Crystal  Space group  System  Functional  Result  experiment
PtNi3  R-3m  +1.5% shear, axes [1-100] and [0001]  MEAM (force field)  wavenumber of the lowest-lying optical phonon at the Brillouin zone centre (negative if imaginary) 82.63 cm⁻¹  -
CuInSnS4  I-4  -  DFT-HSE06  calculated bandgap energy 1.9 eV  CuInSnS4 (I-4): band gap = 1.4 eV (nanostructure, UV-vis absorption)